DFT results

compound	symmetry	system	method	calculated band gap [eV]	measured
PbPt₁₀Si₂Sn	#47	-	DFT (PBE)	0.00	-
Sr2TiPbO6	Fm-3m	-	LAK	2.11	-
O₆Pb₂SnTi	#107	-	hybrid DFT (HSE06)	4.07	-
S₂ScSe₂V	#156	-	r2SCAN+rVV10	0.00	-
AlO₄P tridymite	#186	+2.4% (0001) biaxial strain, out-of-plane dimension fixed	PBE+D4	5.18	unstrained AlO4P (phase not stated): optical gap 8.1 eV
Br₂I₂InLi	#10	(100) plane strained biaxially by -1%	PBE+D3(BJ)	1.40	-
LiNiO₂	#123	-	DFT (r2SCAN)	0.00	LiNiO2 (R-3m): band gap 0.4 eV (powder)
In4N3Sb	P3m1	-	HSE06+D3(BJ)-ATM	0.00	-
MoPt2-type Ni₂V	-	under uniaxial strain of +1% in the [100] direction	rev-vdW-DF2	0.00	-
Al2Se2ClBr	Pmm2	+1.2% biaxial strain in the (001) plane	PBEsol+D3(BJ)	1.21	-
Ba₂CuHgO₄	#123	-	rSCAN	0.00	-
Cd₂S₂SeZn	#156	under uniaxial strain of +3.6% in the [112̄0] direction	GW (G₀W₀@PBE)	1.63	-